{"formula": "post-titanite CaGe2O5", "case": "substitutional vanadium impurity at the germanium site (6-fold site), 1 in 8", "xc": "DFT-LDA", "net μ_spin per cell [μB]": 1, "maximum site-projected spin moment [μB]": 0.909}
{"formula": "(100) MnP-type RhAs surface", "case": "11.2 Å film", "xc": "WC", "work function [eV]": 4.95}
{"formula": "rock-salt InTe", "xc": "vdW-DF-C09", "density of states N(E) averaged over approximately E_F ± 0.4 eV [states/eV per atom]": 0.450}
{"formula": "(001) Cs2 Mo1 O2 S2 surface", "sg": "C2/c", "case": "4.4 Å film", "xc": "SG4", "remark": "doubtful: it includes the strain energy of another functional's geometry", "E_surf [J/m²]": 0.10}
{"formula": "skutterudite IrAs3", "case": "Sb_As, 1 in 24", "xc": "HSE06 hybrid DFT", "substitution energy E_sub [eV]": 0.49}
{"formula": "La1 Lu1 O6 Sc2", "sg": "Imm2", "case": "Mg_Sc, 1 in 6", "xc": "HSE06 hybrid DFT", "net μ_spin per cell [μB]": 1, "maximum site-projected spin moment [μB]": 0.301}
{"formula": "ordered Hf0.5Zr0.5NbSi", "sg": "I4mm", "xc": "PET-OMAD-S (machine-learned potential)", "ΔH_f [eV atom⁻¹]": -0.76}
{"formula": "(11-20) Ir1 Mg4 Pt1 Si2 surface", "sg": "P-6m2", "case": "4.2 Å film", "xc": "DFT (PBEsol)", "E_surf [J/m²]": 1.35}
{"formula": "(10-10) Ni3 Zn2 Zr1 surface", "sg": "P-3m1", "case": "10.8 Å film", "xc": "HSE06 hybrid DFT", "calculated energy band gap [eV]": 0.00}
{"formula": "A15 Nb3Ga", "xc": "MS-PBEl", "atomic volume [Å³ per atom]": 17.1, "measured": "volume = 17.21 Å³/atom (diffraction)"}
{"formula": "Co3PdNi2", "sg": "P3m1", "case": "(11-20) surface, 3.8 Å film", "xc": "r2SCAN meta-GGA", "mean NN distance [Å]": 2.340, "film thickness (nucleus to nucleus) [Å]": 2.857, "min. internuclear distance [Å]": 2.180}
{"formula": "Al8 In1 Sr5", "sg": "R-3m", "case": "neutral In_Sr (18-fold site), 28-atom cell, from the pure elements", "xc": "MACE-MPA-0 (machine-learned potential)", "formation enthalpy [eV]": 1.04}
{"formula": "Ba2 O18 Ru7", "sg": "P-1", "case": "S_O (site 8 of 9), 1 in 18", "xc": "mTASK", "remark": "doubtful", "density of states N(E) averaged over approximately E_F ± 0.4 eV [states/eV per atom]": 0.291, "DOS spin polarization near E_F [%]": -19.03, "net μ_spin per cell [μB]": 2.392, "maximum site-projected spin moment [μB]": 1.829}
{"formula": "Nb3 Ru1", "sg": "Pm-3n", "case": "neutral C_i, 32-atom cell", "xc": "r2SCAN meta-GGA", "maximum change in position of a host atom [Å]": 0.409}
{"formula": "Ga2 La5 Sn1", "sg": "I4/mcm", "case": "neutral H_i, 32-atom cell", "xc": "DFT (PBEsol)", "density of states N(E) averaged over approximately E_F ± 0.4 eV [states/eV per atom]": 1.121}
{"formula": "Ag3 Cu2 Pd1 Sn2", "sg": "Pm", "xc": "GAM", "remark": "doubtful: it includes the strain energy of another functional's geometry", "enthalpy of mixing ΔH_mix from the Pmm2 end members Cu3Ag3Sn2 and Ag3Pd3Sn2 [meV atom⁻¹]": -12.20}
{"formula": "(100) ordered Mg0.4Zn0.6Se surface", "sg": "I-4m2", "case": "4.1 Å film", "xc": "WC", "conduction band minimum below the vacuum level [eV]": 3.12}
{"formula": "Zn3Cd5S8", "sg": "Pm", "xc": "Stillinger-Weber (force field)", "aggregate shear-wave velocity V_S [km/s]": 2.754, "elastic Debye temperature θ_D [K]": 322.1}
{"formula": "Co3 Ni2 Pt1", "sg": "P3m1", "xc": "HSE06 hybrid DFT", "remark": "doubtful: it includes the strain energy of another functional's geometry", "ΔH_f [eV atom⁻¹]": -0.10}
{"formula": "Co1 Fe2 Ir3 Ti6", "sg": "I4mm", "xc": "PET-OMat-S (machine-learned potential)", "arithmetic mean of the Voigt and Reuss shear moduli [GPa]": 46.27, "modulus of elasticity (Hill average) [GPa]": 127.8, "ω_max(Γ) of the simulation cell [cm-1]": 284.6, "enthalpy of mixing ΔH_mix from the P4/mmm end members Ti3FeIr2 and Ti3FeCo2 [meV atom⁻¹]": -2.663, "Voigt-Reuss-Hill Poisson ratio ν_VRH": 0.381, "v_L (polycrystal) [km/s]": 4.876}
{"formula": "Ba2Sr3Pd", "sg": "Immm", "case": "(010) surface, 11.9 Å film", "xc": "r2SCAN meta-GGA", "mean NN distance [Å]": 3.449, "film thickness (nucleus to nucleus) [Å]": 9.126, "min. internuclear distance [Å]": 2.950}
{"formula": "(100) D022 VPt3 surface", "sg": "I4/mmm", "case": "3.8 Å film", "xc": "vdW-DF-cx", "magnetic moment per atom [Bohr magnetons per atom]": 0.22}
{"formula": "Mo1 Sc2 Si2", "sg": "P4/mbm", "case": "Ta_Sc, 1 in 12", "xc": "r2SCAN meta-GGA", "substitution energy E_sub [eV]": 0.19}
{"formula": "Ga2 In5 P3 Sb4", "sg": "Cm", "case": "Si_In (site 3 of 5), 1 in 15", "xc": "HSE06 hybrid DFT", "remark": "doubtful", "substitution energy E_sub [eV]": 0.80}